Simulation summary

Na2Pb3S4 (R-3m) by G₀W₀@r2SCAN -> computed band gap by G0W0 1.67 eV
indium monotelluride (InTe) (P6₃/mmc) by r2SCAN+rVV10 -> elongation of the equilibrium shape 1, flatness of the equilibrium shape 4.1, share of the equilibrium shape on its main form of face 62 %, mean surface energy of the equilibrium shape 0.26 J/m², formation energy of a 5 nm particle -0.337 eV per atom, sphericity of the equilibrium shape 0.69
Fe₃Co₄Ge₂(011̄3) slab (P3̄m1) by DFT (r2SCAN) -> adsorption energy of H by r2SCAN -0.73 eV, adsorption energy of N by r2SCAN -0.77 eV, adsorption energy of H less that of N by r2SCAN 0.04 eV
CdSb2 (I4122), interstitial Ni by r2SCAN+rVV10, against HSE06's band edges -> defect's donor level, below the conduction-band bottom 0.25 eV, defect's deepest level, from the nearer band edge 0.16 eV
NdRh₂Ge₂ (I4/mmm) by DFT (r2SCAN) -> formation energy -0.97 eV/atom
Sr₅Al₃F₁₉ (I4/m) by an estimate of Ce³⁺'s light (r2SCAN+U ΔSCF and a learned potential's force constants) -> estimated Stokes shift of Ce³⁺ 0.37 eV, estimated width of each of Ce³⁺'s two emission bands at 300 K 234 meV
Sc₄HfN₅(310) slab (I4/m) by DFT (r2SCAN) -> surface energy 1.47 J/m2
Ca₃Al₂N₄ (C2/c) by HSE06 with spin-orbit coupling -> excess of the least direct gap over the band gap by HSE06 with spin-orbit coupling 0.00 eV, narrowing of HSE06's band gap by spin-orbit coupling 0.00 eV
ZrRuAs (P-62m), (21-31) surface by DFT (r2SCAN) -> surface energy 1.75 J/m2
ScNbNi2Sn2 (R3m) by a fit to the RPA's screening (on r2SCAN's bands) -> inverse range of the screening 1.38 Å⁻¹
Sn5Se6 (C2/m) by r2SCAN+rVV10 -> density 5.96 g/cm³, energy above competing phases 46 meV/atom, cohesive energy 3.47 eV/atom, states at Fermi level 0.33 per eV per atom
SmMoO₄Br (C2/m) by r2SCAN+rVV10 -> formation energy -2.65 eV/atom
Na₂Ti₁₂O₂₅ (P1) by r2SCAN+U -> magnetic moment 0.00 μB/atom
YPt₂B (P6₂22) by DFT (r2SCAN) -> bulk modulus 171 GPa
Zr₃GeO₈ (I4̄2m) by DD-RSH-CAM with spin-orbit coupling -> computed excess of the least direct gap over the band gap by DD-RSH-CAM 0.20 eV
Ca3N2 (R-3c) by DFT (r2SCAN) -> volume 18.1 Å³/atom
Sc7V9O24 (P1), element: V by PBEsol+U+V (U and V by linear response) -> band gap by PBEsol+U+V 3.32 eV
Ba₃Mo₂O₉(011̄2) slab (R3̄c) by DFT (r2SCAN) -> semilocal electron affinity 2.93 eV, semilocal ionisation energy 6.18 eV
SrCaZn₂As₃ (C2/m) by hybrid DFT (HSE06) -> computed band gap 0.83 eV
gadolinium tantalate (GdTaO₄) (P2/c) by an estimate of Ce³⁺'s light (PBEsol ΔSCF and a learned potential's force constants, scaled to measurement) -> estimated energy of Ce³⁺'s 5d-4f emission 2.84 eV
La₂Ni₂In (P4/mbm) by r2SCAN+rVV10 -> volume 22.1 Å³/atom
LaPdSb₂ (P4/nmm) by r2SCAN+rVV10 -> shear modulus 30 GPa, Young's modulus 80 GPa
LiNdTiO4 (P4/nmm) by hybrid DFT (HSE06) (remark: 4f levels left out) -> computed least direct gap 4.14 eV
tin sesquioxide (Sn₂O₃) (R3̄) by DD-RSH-CAM with spin-orbit coupling -> computed excess of the least direct gap over the band gap by DD-RSH-CAM 0.34 eV